Simulation summary

In2AlNP2 [P3m1], neutral N-on-P antisite (next to 1 Al and 3 In), 24-atom cell; HSE06; computed E<sub>gap</sub> (HOMO-LUMO): 0.144 eV
monoclinic Sb<sub>2</sub>STe<sub>2</sub> [C2/m, #12]; PBE+D3(BJ) (remark: doubtful); density of electronic states g(E) within roughly 0.2 eV on either side of the Fermi level: 0.053 states/eV per atom
LiI, (110) film, thickness ≈ 10 Å, Ag substituted for the outermost Li; HSE03; ionisation energy: 6.4 eV
alpha-quartz SiO<sub>2</sub> [P3<sub>1</sub>21, #152]; r²SCAN (remark: doubtful: it includes the strain energy of another functional's geometry); E<sub>f</sub>: -3.0 eV per atom; vs experimental value: formation enthalpy = -910.9 kJ/mol, or -3.147 eV/atom (298 K, Kubaschewski thermochemical tables)
rhombohedral ordered In<sub>0.5</sub>Ga<sub>0.5</sub>P [R3m, #160], cadmium substitutional on indium (CdIn) (site 1 of 2), substitution level 1/8; PBEsol; ΔE<sub>sub</sub>: 0.8 eV
monoclinic In<sub>2</sub>Hf<sub>2</sub>O<sub>7</sub> [C2/m, #12]; SevenNet-l3i5 (machine-learned potential); E<sub>f</sub>: -2.5 eV per atom
monoclinic MnCu<sub>5</sub> [P2/m, #10]; SevenNet-0 (machine-learned potential); K<sub>0</sub>: 108 GPa
fluorite-type CoSi<sub>2</sub> [Fm-3m, #225], aluminum substitutional on silicon (AlSi), substitution level 1/16; LDA (remark: doubtful: it includes the strain energy of another functional's geometry); ΔE<sub>sub</sub>: 0.2 eV
Al3InP2Sb2 [Fmm2]; PBEsol; effective mass of electrons: 0.16 m₀
monoclinic ordered HfGe<sub>0.5</sub>Si<sub>1.5</sub>(100) surface [C2, #5], 4.4 Å thick film; PBEsol; E<sub>vac</sub> − E<sub>F</sub>: 4.2 eV
trigonal GaAlAsSb [P3m1, #156], neutral arsenic antisite on the antimony site (AsSb), biaxial ε<sub>∥</sub> = -2%, (0001) plane in the ordered lattice's basis, cell size 36 atoms, μ<sub>i</sub> at pure-element values; LDA (remark: doubtful); E<sub>form</sub>: -0.7 eV
delafossite CuInO2 [R-3m], (11-20) surface, 10.1 Å film; r²SCAN; E<sub>surf</sub>: 1.1 J m⁻²
orthorhombic CdHg<sub>3</sub>SeTe<sub>3</sub> [Pmm2, #25], neutral interstitial cadmium (Cd<sub>i</sub>), periodic cell with 32 atoms; vdW-DF-cx; computed E<sub>gap</sub> (HOMO-LUMO): 0.000 eV
cubic Ti<sub>3</sub>Sn [Pm-3m, #221], neutral vacant tin site (VSn), tin-rich, 32 atoms/cell; r²SCAN; E<sub>form</sub>: 3.8 eV
orthorhombic ordered Hf<sub>0.5</sub>Ti<sub>0.5</sub>Si(010) surface [Pmc2<sub>1</sub>, #26], 15.4 Å thick film; LDA; E<sub>vac</sub> − E<sub>F</sub>: 3.9 eV
defect chalcopyrite CdGa<sub>2</sub>Se<sub>4</sub>, neutral vacant gallium site (VGa) (site 1 of 2), periodic cell with 35 atoms; BLYP (remark: doubtful); total spin magnetic moment of the cell: 0.999 μ_B